DFT results

In experiments on CoCr2O4 (Fd-3m), a = 8.334 Å (cubic spinel, 298 K, powder XRD).
Q: What does r²SCAN+rVV10 give for spinel CoCr2O4 (Fd-3m)?
A: The lattice constant a is 8.292 Å.

As measured, LiCaAlF6 (P-31c) has a = 5, c = 9.65 Å (single crystal).
Q: What does r²SCAN+D4 give for colquiriite lithium calcium hexafluoroaluminate?
A: The lattice constant a is 4.974 Å and the lattice constant c is 9.626 Å.

When EuCd2P2 (P-3m1) is measured, a = 4.325, c = 7.177 Å (trigonal CaAl2Si2-type, 298 K, XRD).
Q: What does revPBE+D3 give for EuCd2P2 (P-3m1)?
A: The lattice constant a is 4.274 Å and the lattice constant c is 6.899 Å.

As measured, Cr5Si3 (I4/mcm) has a = 9.17, c = 4.636 Å (diffraction).
Q: What does r2SCAN meta-GGA give for Cr5Si3 (I4/mcm)?
A: The lattice constant a is 9.175 Å and the lattice constant c is 4.640 Å.

Experiment gives LaTe3 (Cmcm) a = 4.404, c = 4.421 Å (single crystal, synchrotron X-ray diffraction, on the paper's own axes).
Q: What does HSEsol give for lanthanum tritelluride (Cmcm)?
A: The lattice constant a is 4.388 Å, the lattice constant b is 26.309 Å and the lattice constant c is 4.361 Å.

Experimentally, Mg2Sn (Fm-3m) has a = 6.761 Å (cubic, powder, mechanically alloyed).
Task: estimate the r2SCAN meta-GGA result for antifluorite Mg2Sn (Fm-3m).
Answer: lattice constant a 6.750 Å

In experiments on NaAsSe2 (Pbca), a = 5.83, b = 24.27, c = 11.82 Å (diffraction, on the paper's own axes).
Q: What does DFT-LDA give for δ-NaAsSe2?
A: The lattice constant a is 5.661 Å, the lattice constant b is 23.422 Å and the lattice constant c is 11.496 Å.

Q: What does B3LYP give for inverse spinel magnesium thioindate (Imma)?
A: The lattice constant a is 7.749 Å, the lattice constant b is 7.674 Å and the lattice constant c is 10.848 Å.

In experiments on YFe3 (R-3m), a = 5.133, c = 24.6 Å (PuNi3 type).
Task: estimate the HSE06+D3 result for YFe3 (R-3m).
Answer: lattice constant a 5.232 Å and lattice constant c 24.426 Å

In experiments on ScRh3 (Pm-3m), a = 3.898 Å (ordered Cu3Au type).
Task: estimate the MS2 result for ScRh3 (Pm-3m).
Answer: lattice constant a 3.885 Å

Experimentally, Nb3Sn (Pm-3n) has a = 5.291 Å (Cr3Si type, 75 at.% Nb).
Q: What does HSE06 hybrid DFT give for A15 niobium stannide?
A: The lattice constant a is 5.282 Å.

Measurements on GdPdBi (F-43m) find a = 6.68 Å (single crystal, XRD on crystal facets).
Q: What does r²SCAN+D3 give for half-Heusler GdPdBi?
A: The lattice constant a is 6.686 Å.